DFT results

crystal & symmetry & system & method & remark & result & expt. \\
\hline
Ga$_{4}$Sb$_{3}$As & P$\bar{4}$3m, #215 & - & DFT-LDA & - & volume 26.2 Å³ per atom & - \\
ZnMnTe$_{2}$ & Cm, #8 & - & GGA-PBEsol & doubtful & electron effective mass 1.50 electron masses & - \\
BiSbI$_{6}$ & - & isolated sheet, +2% uniaxial strain along a shortest lattice vector & revPBE & - & energy relative to the unstrained cell 0.804 meV/atom; uniaxial stress, positive in tension 0.191 N/m & - \\
ZrSnS$_{3}$Se & P3m1, #156 & +1.5% uniaxial strain along [1-100] & PBE+D3(BJ) & - & hole mass (harmonic mean over directions) 0.306 m_e; energy relative to the unstrained cell 1.770 meV/atom; uniaxial stress, positive in tension 1.698 GPa & - \\
NbCoNiAl & P4mm, #99 & - & GGA-PBE & - & volume 13.0 Å³ per atom & - \\
AlB2-type NbB2 & P6/mmm & at 2.5 GPa & GGA-PBE & - & resistivity times mean free path, ρλ (in the basal plane) 6.092 10⁻¹⁶ Ω m²; resistivity times mean free path, ρλ (along c) 5.917 10⁻¹⁶ Ω m² & - \\
SnHfSi$_{2}$O$_{8}$ & Pm, #6 & Pm order with 44% unlike pairs & r²SCAN & doubtful: a label or description may not fit the structure that was computed & energy relative to the Pm order with 22% unlike pairs -0.002 meV/atom & - \\
Ge$_{7}$C & P3m1, #156 & +1.6% biaxial strain in the (0001) plane, other dimensions held & r²SCAN & - & mean distance to the nearest neighbour 2.304 Å; shortest distance from C to its first shell of neighbours 2.018 Å; longest distance from C to its first shell of neighbours 2.318 Å & - \\
InGa$_{2}$Sb$_{2}$As & Imm2, #44 & - & GGA-PBE & - & formation energy -0.20 eV per atom & - \\
EuMnCoAs2 & I-4m2 & -2.4% uniaxial strain along [110] & GGA-PBEsol & - & calculated band gap 0.00 eV & - \\
SnCdZnO$_{3}$ & P3m1, #156 & - & SevenNet-l3i5 (machine-learned potential) & without LO-TO splitting & highest zone-center phonon 509 cm⁻¹ & - \\
CaCdBr$_{4}$ & C2/m, #12 & - & DFT-LDA & doubtful & hole mass (harmonic mean over directions) 0.893 m_e & - \\
ScInN2 & R-3m & - & GGA-PBEsol & - & bulk modulus 196 GPa & - \\
AgCu$_{5}$Sb$_{2}$ & Amm2, #38 & +2% biaxial strain in the (001) plane & PET-OMat-S (machine-learned potential) & - & volume 15.9 Å³ per atom & - \\
Mo$_{2}$S$_{3}$Te & P3m1, #156 & - & PBE+D3(BJ) & - & calculated smallest direct gap 0.982 eV & - \\
Cu2NiTe3 & P-6m2 & - & GGA-PBEsol & doubtful & density of states within about 0.4 eV of the Fermi level 0.665 states/eV per atom & - \\
2H-YCuO2 & P63/mmc & - & r²SCAN & - & calculated smallest direct gap 3.018 eV & - \\
BaC$_{2}$ & I4/mmm, #139 & on the lattice of SrC2 & B3PW91 & - & calculated band gap 2.30 eV & - \\
Pb2SnTiO6 & R3m & - & GW (G0W0 from PBE) & - & calculated band gap 3.59 eV & - \\
Al2AsSb & R3m & at 2 GPa & GGA-PBE & - & elastic constant C33 125.2 GPa; elastic constant C44 30.33 GPa & - \\
In$_{2}$GaAlN$_{4}$ & P3m1, #156 & +1% biaxial strain in the (0001) plane & GGA-PBEsol & - & lattice constant a 3.368 Å; lattice constant c 10.86 Å; density 5.953 g/cm³; mean distance to the nearest neighbour 1.998 Å; shortest distance from In to its first shell of neighbours 2.105 Å; longest distance from In to its first shell of neighbours 2.179 Å & - \\
Al$_{5}$P$_{2}$As$_{3}$ & R3m, #160 & +0.5% biaxial strain in the (0001) plane & GFN1-xTB (tight binding) & - & volume 21.6 Å³ per atom & - \\
marcasite FeS2 & Pnnm & - & HSE & - & calculated smallest direct gap 2.728 eV & - \\
Cd2Zn3Se2Te3 & R3m & - & GGA-PBE & without LO-TO splitting & highest zone-center phonon 190 cm⁻¹ & - \\
Co$_{2}$Ni$_{5}$ & Immm, #71 & +1% uniaxial strain along [100] & GGA-PBEsol & - & magnetic moment 0.91 μB per atom & - \\
zincite (ZnO) & - & - & vdW-DF-C09 & - & calculated band gap 0.92 eV & band gap 3.37 eV (wurtzite) \\
IrCoGeSi & P21 & +3% biaxial strain in the (001) plane & LAK & - & calculated band gap 0.00 eV & - \\
Tl$_{2}$Ba$_{2}$CuO$_{6}$ & I4/mmm, #139 & - & MACE-MPA-0 (machine-learned potential) & - & volume 16.7 Å³ per atom & Tl2Ba2CuO6 (Cmce): volume 15.87 Å³/atom (diffraction) \\
SnSi7C8 & R3m & +1% biaxial strain in the (0001) plane & PET-OMat-S+D3(BJ) (machine-learned potential) & - & energy relative to the unstrained cell 3.376 meV/atom; mean in-plane stress, positive in tension 4.914 GPa & - \\
MgCd$_{5}$Se$_{3}$Te$_{3}$ & P3m1, #156 & -0.5% uniaxial strain along [0001] & GGA-PBEsol & - & calculated smallest direct gap 0.325 eV & - \\
MoRu$_{9}$ & P$\bar{6}$m2, #187 & -1% biaxial strain in the (0001) plane & GGA-PBE & - & density of states within about 0.2 eV of the Fermi level 0.850 states/eV per atom & - \\
Sr4As2O & I4/mmm & on the lattice of Ba4As2O & HSE & - & calculated band gap 1.44 eV & - \\